First-principles data

r2SCAN+U+rVV10 run on Cr9Si2O15(CH3)2(BO3) (P-1) finished: mean atomic volume = 10.3 Å³ per atom
r2SCAN run on Zr2Fe3Ni(01-2) slab (No. 1) finished: surface formation energy = 2.28 J/m²
r2SCANh run on Mg3Zn12SnSe16 (No. 217) finished: ΔEf = -0.93 eV atom⁻¹
r2SCAN run on GaAs3O9 (No. 14) finished: EST(h⁺) = 0.94 eV, position of the hole polaron level relative to the valence band edge = 2.43 eV
r2SCAN+rVV10 run on CoTe3 (No. 14) finished: net magnetic moment μ = 0.10 μB/atom
r2SCAN run on Li2CdSiSe4 (No. 82) finished: volumetric mass density = 4.01 g/cc, energy above the convex hull of competing phases = 6 meV per atom, cohesive energy (E_coh) = 3.34 eV atom⁻¹
r2SCAN run on Ba5IrPtIn (No. 46) finished: mean atomic volume = 36.8 Å³ per atom
r2SCAN+U run on Bi23Cu8CmO48 (No. 5) finished: G-modulus = 29 GPa, elastic modulus = 72 GPa
r2SCAN run on orthorhombic PrAlO3 (remark: 4f moments left out) finished: net magnetic moment μ = 0.00 μB/atom
r2SCAN run on BiHf4Zr3O16 (No. 1) finished: volumetric mass density = 8.71 g/cc, energy above the convex hull of competing phases = 46 meV per atom, cohesive energy (E_coh) = 7.16 eV atom⁻¹
RPBE run on Nb3Rh11Cu4 (Cmmm), (010) surface (remark: on (010), next to Cu) finished: RPBE activation energy for CO2 dissociation from the gas phase = 1.55 eV, ETS for CO2 dissociation in RPBE = 1.55 eV, final-state energy EFS for CO2 dissociation (adjacent fragments, RPBE) = 1.05 eV
r2SCAN+U run on pre-perovskite PbTiO3 (No. 87) finished: K0 = 67 GPa; vs experiment: PbTiO3 (tetragonal perovskite, P4mm): bulk modulus = 88 GPa (single crystal, Brillouin light scattering)
r2SCAN run on Hf2V3Si (No. 194) finished: mean atomic volume = 16.4 Å³ per atom
r2SCAN run on TiIrP (No. 216) finished: volumetric mass density = 9.38 g/cc, energy above the convex hull of competing phases = 68 meV per atom, cohesive energy (E_coh) = 6.12 eV atom⁻¹
r2SCAN run on Sc4SeS4 (No. 20) finished: net magnetic moment μ = 0.00 μB/atom
r2SCAN run on La2Y68Hf3Mo11O144 (P1) finished: average sound velocity vm = 3.94 km/s, fastest elastic wave speed in any crystal direction = 6.99 km/s, slowest speed of sound in any crystal direction = 3.08 km/s, longitudinal acoustic impedance of the polycrystalline aggregate = 36.7 MRayl, minimum lattice thermal conductivity at 300 K (Cahill model) = 1.12 W/mK
r2SCAN+rVV10 run on SiAs2Te4(100) slab (No. 84) finished: surface formation energy = 0.12 J/m²
DD-RSH-CAM with spin-orbit coupling run on chalcopyrite CuGaSe2 finished: computed Eg^dir − Eg (DD-RSH-CAM) = 0.00 eV
r2SCAN+rVV10 run on ZrTaRu2(111) slab (No. 225) finished: WF = 3.23 eV
HSE06 run on InGaO3 (Pnma) finished: HSE06 minimum same-k energy spacing from the lowest conduction band to the next near the conduction band minimum (up to 5 eV) = 1.69 eV
r2SCAN+D4 run on BiGaO3 (No. 99) finished: volumetric mass density = 8.57 g/cc, energy above the convex hull of competing phases = 27 meV per atom
PBEsol run on Mg3Pd6Ga2Sb (No. 139) finished: ΔEf = -0.62 eV atom⁻¹
r2SCAN+U run on BaFe(SO4)2 (No. 2) finished: computed minimum direct band gap = 3.50 eV, computed band gap with SOC = 3.49 eV
r2SCAN run on SrNdAlGeO6(02-21) slab (No. 146) finished: surface formation energy = 1.35 J/m²
r2SCAN run on Hf8ON2 (No. 12) finished: net magnetic moment μ = 0.00 μB/atom
r2SCAN run on RbScO2(101) slab (No. 122) finished: surface formation energy = 0.89 J/m²
PBEsol run on PdPtInPb (No. 63) finished: ΔEf = -0.35 eV atom⁻¹
r2SCAN run on PtO2 (Pa-3) finished: K0 = 289 GPa; vs experiment: bulk modulus = 314 GPa
r2SCAN run on Cu5AuGa2Al4O12 (No. 10) finished: volumetric mass density = 6.34 g/cc, energy above the convex hull of competing phases = 37 meV per atom, cohesive energy (E_coh) = 5.20 eV atom⁻¹
r2SCAN run on Sm9Si2As8 (No. 166) finished: mean atomic volume = 25.2 Å³ per atom
r2SCAN+rVV10 run on Bi3O4Cl (No. 13) finished: computed band gap = 2.87 eV; vs experiment: Bi3O4Cl (C2/c): optical gap = 2.79 eV (powder, indirect)
r2SCAN run on Ta5Fe5Ru5Ga3Al2 (No. 129) finished: G-modulus = 122 GPa, elastic modulus = 304 GPa